According to DFT-PBEsol, VTa3N4 in P-6m2, #187 (remark: without LO-TO splitting) has a maximum zone-center phonon frequency (no LO-TO splitting) of 644 cm-1. At the SevenNet-0 (machine-learned potential) level, MgGeN2 in R-3m, #166 (remark: without LO-TO splitting) shows a maximum zone-center phonon frequency (no LO-TO splitting) of 657 cm-1. At the MACE-MPA-0 (machine-learned potential) level, Hf3MoAl2N2 in P3m1 (remark: without LO-TO splitting) shows a maximum zone-center phonon frequency (no LO-TO splitting) of 382 cm-1. According to DFT-PBEsol, antifluorite Na2Se in Fm-3m, #225 (at 2 GPa) (remark: without LO-TO splitting) has a maximum zone-center phonon frequency (no LO-TO splitting) of 192 cm-1. At the DFT-PBEsol level, BaMg2Si2 in I4/mmm, #139 (remark: without LO-TO splitting) shows a maximum zone-center phonon frequency (no LO-TO splitting) of 364 cm-1. At the PET-OMAD-S (machine-learned potential) level, CsCl-type RhAl (on the lattice of RhGa) (remark: without LO-TO splitting) shows a maximum zone-center phonon frequency (no LO-TO splitting) of 270 cm-1. According to DFT (LDA), hexagonal HfB2 (at 10 GPa) (remark: without LO-TO splitting) has a maximum zone-center phonon frequency (no LO-TO splitting) of 870 cm-1. At the DFT-PBEsol level, ordered Sn0.25Si0.75 in P3m1, #156 (remark: without LO-TO splitting) shows a maximum zone-center phonon frequency (no LO-TO splitting) of 466 cm-1. At the rigid-ion Morse (force field) level, antifluorite Li2O (+0.75% shear strain between [001] and [110]) (remark: without LO-TO splitting) shows a maximum zone-center phonon frequency (no LO-TO splitting) of 567 cm-1. In experiments on unstrained Li2O (antifluorite, Fm-3m), the highest zone-centre phonon is 520 cm⁻¹ (powder, Raman spectroscopy). According to PET-OMAD-S (machine-learned potential), ordered Mg0.5Zn0.5Te in P3m1, #156 (remark: without LO-TO splitting) has a maximum zone-center phonon frequency (no LO-TO splitting) of 261 cm-1. According to PET-MAD-S 1.6 (machine-learned potential), TiWMoC2 in R3m (remark: without LO-TO splitting) has a maximum zone-center phonon frequency (no LO-TO splitting) of 631 cm-1. According to revPBE, Pt2Si in I4/mmm (+3% biaxial strain in the (001) plane) (remark: without LO-TO splitting) has a maximum zone-center phonon frequency (no LO-TO splitting) of 314 cm-1. At the DFT-PBEsol level, In2AlP2As in I-4m2, #119 (remark: without LO-TO splitting) shows a maximum zone-center phonon frequency (no LO-TO splitting) of 395 cm-1. According to DFT-PBEsol, hcp Zn in P63/mmc (remark: without LO-TO splitting) has a maximum zone-center phonon frequency (no LO-TO splitting) of 160 cm-1. In experiments on Zn (P63/mmc), the highest zone-centre phonon is 4.57 THz (hcp, 80 K, Γ3+ mode). At the MACE-MPA-0 (machine-learned potential) level, B2 YZn (+3% uniaxial strain along [001]) (remark: without LO-TO splitting) shows a maximum zone-center phonon frequency (no LO-TO splitting) of 129 cm-1. At the PET-OMat-S (machine-learned potential) level, GaAl2P2As in Cm, #8 (remark: without LO-TO splitting) shows a maximum zone-center phonon frequency (no LO-TO splitting) of 429 cm-1. At the PET-OMAD-S (machine-learned potential) level, GaAl2PN2 in P3m1, #156 (remark: without LO-TO splitting) shows a maximum zone-center phonon frequency (no LO-TO splitting) of 709 cm-1. According to DFT-PBEsol, PdS in P42/mmc, #131 (remark: without LO-TO splitting) has a maximum zone-center phonon frequency (no LO-TO splitting) of 415 cm-1. Measurements on PdS (tetragonal PdS, P42/m) find a highest zone-centre phonon of 400.1 cm⁻¹ (ceramic, 10 K, Raman scattering). At the PET-OMat-S (machine-learned potential) level, MoVC in P3m1, #156 (remark: without LO-TO splitting) shows a maximum zone-center phonon frequency (no LO-TO splitting) of 652 cm-1. According to DFT-PBEsol, InAg2Sb in P-6m2 (remark: without LO-TO splitting) has a maximum zone-center phonon frequency (no LO-TO splitting) of 189 cm-1. At the DFT-PBEsol level, rock-salt BaS in Fm-3m (remark: without LO-TO splitting) shows a maximum zone-center phonon frequency (no LO-TO splitting) of 145 cm-1. Experimentally, it has a highest zone-centre phonon of 150 cm⁻¹ (infrared reflection TO mode). At the PBE+D3(BJ) level, CdO in Fm-3m (+0.75% biaxial strain in the (111) plane) (remark: without LO-TO splitting) shows a maximum zone-center phonon frequency (no LO-TO splitting) of 245 cm-1. When unstrained CdO (rocksalt, Fm-3m) is measured, the highest zone-centre phonon is 262 cm⁻¹ (infrared measurements). At the DFT-PBEsol level, layered LiCoO2 in R-3m (at 5 GPa) (remark: without LO-TO splitting) shows a maximum zone-center phonon frequency (no LO-TO splitting) of 603 cm-1. Experiment gives LiCoO2 (rhombohedral layered, R-3m) at ambient pressure a highest zone-centre phonon of 595 cm⁻¹ (Raman spectroscopy). According to DFT-PBEsol, half-Heusler ZrPdSn (remark: without LO-TO splitting) has a maximum zone-center phonon frequency (no LO-TO splitting) of 199 cm-1. According to DFT-PBEsol, rhombohedral Sb in R-3m (remark: without LO-TO splitting) has a maximum zone-center phonon frequency (no LO-TO splitting) of 137 cm-1. When Sb (R-3m) is measured, the highest zone-centre phonon is 155.8 cm⁻¹ (single crystal, 7 K, femtosecond pump-probe reflectivity). According to CHGNet 0.3.0 (machine-learned potential), B2 LuAu in Pm-3m (-1.5% biaxial strain in the (001) plane) (remark: without LO-TO splitting) has a maximum zone-center phonon frequency (no LO-TO splitting) of 59 cm-1. At the DFT-PBEsol level, MgMoN2 in P63/mmc, #194 (remark: without LO-TO splitting) shows a maximum zone-center phonon frequency (no LO-TO splitting) of 781 cm-1. According to DFT-PBEsol, cubic Ti3Sb (remark: without LO-TO splitting) has a maximum zone-center phonon frequency (no LO-TO splitting) of 305 cm-1. According to DFT-PBEsol, AlB2-type VB2 in P6/mmm, #191 (at 10 GPa) (remark: without LO-TO splitting) has a maximum zone-center phonon frequency (no LO-TO splitting) of 981 cm-1. According to DFT-PBEsol, ZrZn in Pm-3m (remark: without LO-TO splitting) has a maximum zone-center phonon frequency (no LO-TO splitting) of 180 cm-1. According to DFT-PBEsol, HfTi2C2N in P-3m1, #164 (remark: without LO-TO splitting) has a maximum zone-center phonon frequency (no LO-TO splitting) of 672 cm-1. At the DFT-PBEsol level, wurtzite ZnSe in P63mc, #186 (at 0.5 GPa) (remark: without LO-TO splitting) shows a maximum zone-center phonon frequency (no LO-TO splitting) of 217 cm-1. When ZnSe (zinc blende, F-43m) at ambient pressure is measured, the highest zone-centre phonon is 205 cm⁻¹ (powder, 300 K, Raman scattering).